## ScNi3B2 (space group P6/mmm, #191)
DFT (r2SCAN) results
density of states within about 0.4 eV of the Fermi level: 0.588 states/eV per atom
highest zone-centre vibration of the computed cell: 679.9 cm⁻¹

## TiAu3 (space group Fmmm, #69)
DFT (PBEsol) results
density of states within about 0.4 eV of the Fermi level: 0.705 states/eV per atom

## Pt2Cu3Ag3 (space group Fmmm, #69)
hybrid DFT (HSE06) results
density of states within about 0.4 eV of the Fermi level: 0.225 states/eV per atom
highest zone-centre vibration of the computed cell: 230.8 cm⁻¹

## K2AuBr2Cl2 (space group Cmmm)
MS-PBEl results
remark: doubtful: a missing or small moment may come from starting with too little spin, or none
density of states within about 0.4 eV of the Fermi level: 0.352 states/eV per atom

## Ca3YLu2Co6 (space group Cmmm, #65)
DFT (r2SCAN) results
density of states within about 0.4 eV of the Fermi level: 0.820 states/eV per atom

## NbWMoS6 (space group Cm, #8)
HSE06+D3(BJ) results
density of states within about 0.4 eV of the Fermi level: 0.218 states/eV per atom
energy of mixing from W2MoS6 and Nb2MoS6 in the Cm structure: 10.47 meV/atom

## ZrW5N6 (space group P-3m1, #164)
MN15-L results
density of states within about 0.4 eV of the Fermi level: 0.523 states/eV per atom

## MgCu4P2 (space group P42/mnm), -2.4% biaxial strain in the (001) plane, other dimensions held
HSE03 results
density of states within about 0.4 eV of the Fermi level: 0.091 states/eV per atom
energy relative to the unstrained cell: 12.15 meV/atom
mean in-plane stress, positive in tension: -6.223 GPa

## ZrV2N3 (space group P4/nmm, #129), in the unit cell of ZrTi2N3
DFT (r2SCAN) results
density of states within about 0.4 eV of the Fermi level: 0.737 states/eV per atom

## L12 ScAl3
DFT (PBEsol) results
density of states within about 0.4 eV of the Fermi level: 0.329 states/eV per atom
shear modulus (Hill average): 75.42 GPa
Young's modulus (Hill average): 177.7 GPa
elastic constant C11: 189.6 GPa
elastic constant C12: 43.08 GPa
elastic constant C44: 76.88 GPa
observed: shear modulus 68 GPa (L1_2, 298 K), Young's modulus 166 GPa (295 K)

## NiSc (space group Pm-3m, #221)
BEEF-vdW results
density of states within about 0.4 eV of the Fermi level: 0.719 states/eV per atom

## AlSnCu (space group Ima2, #46)
LDA (VWN) results
density of states within about 0.4 eV of the Fermi level: 0.335 states/eV per atom

## PdTaNbS4Se2 (space group Cm)
rev-vdW-DF2 results
density of states within about 0.4 eV of the Fermi level: 0.170 states/eV per atom
energy of mixing from PdTa2S4Se2 and PdNb2S4Se2 in the C2/m structure: -0.240 meV/atom

## Sr5CaAg4Zn2 (space group C2/m, #12)
DFT (PBEsol) results
density of states within about 0.4 eV of the Fermi level: 0.738 states/eV per atom

## super-Cmcm InSb, under uniaxial strain of +2.4% in the [100] direction
HSE12s results
density of states within about 0.4 eV of the Fermi level: 0.329 states/eV per atom
energy relative to the unstrained cell: 5.463 meV/atom
uniaxial stress, positive in tension: 2.472 GPa

## Au2Pb2BiSb (space group P-4m2)
SCAN results
remark: doubtful
density of states within about 0.4 eV of the Fermi level: 0.324 states/eV per atom

## PdAu2Cu9 (space group P-3m1, #164)
r²SCAN+SOC results
density of states within about 0.4 eV of the Fermi level: 0.262 states/eV per atom

## ReOs (space group Pmma, #51)
LAK results
density of states within about 0.4 eV of the Fermi level: 0.615 states/eV per atom

## Y2MoWO8 (space group C2, #5)
OFR2 results
density of states within about 0.4 eV of the Fermi level: 0.276 states/eV per atom
spin polarisation near the Fermi level: 40.23 %
largest spin moment on one atom: 1.391 μB

## Zr2Si (space group I4/mcm)
DFT (r2SCAN) results
density of states within about 0.4 eV of the Fermi level: 0.499 states/eV per atom

## EuNiZnAl2 (space group Fmm2, #42)
WC results
density of states within about 0.4 eV of the Fermi level: 1.662 states/eV per atom
spin polarisation near the Fermi level: 64.09 %
largest spin moment on one atom: 6.593 μB

## LaZn2HgSi (space group Fmm2, #42)
DFT (PBEsol) results
density of states within about 0.4 eV of the Fermi level: 0.286 states/eV per atom
highest zone-centre vibration of the computed cell: 312.6 cm⁻¹
energy of mixing from LaZn3Si and LaHg3Si in the I4mm structure: -16.49 meV/atom

## La3AlC (space group Pm-3m)
AM05 results
density of states within about 0.4 eV of the Fermi level: 0.804 states/eV per atom

## Nb5Ge (space group Cmmm, #65)
revTPSS results
density of states within about 0.4 eV of the Fermi level: 0.874 states/eV per atom